[DFT (PBE)] TaNbV2N4 (space group Pm), -1.5% uniaxial strain along [100]: density of electronic states g(E) within roughly 0.4 eV on either side of the Fermi level = 0.173 states/eV per atom, strain energy per atom = 4.069 meV atom⁻¹, uniaxial stress (+ tensile, − compressive) = -8.707 GPa
[PBE+D3(BJ)] LiC12 (space group P6/mmm, no. 191), +1.2% uniaxial strain along [1-100]: mean atomic volume = 9 Å^3/atom
[DFT (PBEsol)] MnFeCoNi (space group Pmm2, no. 25), +1.6% uniaxial strain along [100]: unit-cell edge length a = 2.514 Å, length of lattice vector b = 3.424 Å, unit cell dimension c = 4.950 Å, density = 8.901 g/cc, average nearest-neighbor distance = 2.447 Å, shortest bond length from Fe to its first coordination sphere = 2.438 Å
[revPBE+D3] In2Sb2SeTe5 (space group Cm, no. 8) (remark: doubtful: it includes the strain energy of another functional's geometry): ΔEf = -0.3 eV per atom
[AM05] MnBi (space group P6_3/mmc, no. 194): magnetization M = 1.7 Bohr magnetons per atom [expt.: net moment 2.05 μB/atom (at 5 K, by magnetometry, on a single crystal)]
[WC] cubic CaTiO3: computed bandgap energy = 1.8 eV [expt.: CaTiO3 (Pnma): band gap 3.6 eV (approximate)]
[DFT (PBE)] Ca2WN2 (space group C2/m, no. 12), +3% biaxial strain in the (100) plane: longest Ca bond length in the first coordination shell = 2.751 Å, strain perpendicular to the (100) plane = -0.967 %
[rev-vdW-DF2] SnSiO4 (space group Cmmm, no. 65), +1.5% biaxial strain in the (001) plane: strain energy per atom = 5.234 meV atom⁻¹, average in-plane stress (σxx + σyy)/2 (tensile > 0) = 5.314 GPa
[SevenNet-l3i5 (machine-learned potential)] InAlO3 (space group R3, no. 146): mean atomic volume = 12 Å^3/atom
[DFT (PBEsol)] Ba3Y2O6 (space group I4/mmm, no. 139): mean atomic volume = 18 Å^3/atom
[PET-MAD-S 1.6+D3(BJ) (machine-learned potential)] 2H-GaAs: ΔEf = -0.4 eV per atom [expt.: GaAs (F-43m): formation enthalpy -71 kJ/mol (298 K)]
[DFT (PBE)] BaCdBiF (space group P4/nmm, no. 129): unit-cell edge length a = 4.709 Å, unit cell dimension c = 9.976 Å, density = 7.171 g/cc, average nearest-neighbor distance = 2.878 Å, shortest bond length from Cd to its first coordination sphere = 3.036 Å, longest Cd bond length in the first coordination shell = 3.330 Å
[DFT (PBE)] Mn6Cd2CN (space group P4/mmm, no. 123): ΔEf = 0.0 eV per atom
[HSE06@PBE] InGaPAs (space group R3m), -2% biaxial strain in the (0001) plane: computed bandgap energy = 0.9 eV
[HSE06@PBE] Al2AsSb (space group R3m, no. 160), +4.5% shear strain between [1-100] and [0001]: computed minimum direct band gap = 1.164 eV
[HSE03] W2MoS6, sheet, +1.2% uniaxial strain along a shortest lattice vector: E_vac − E_CBM = 3.9 eV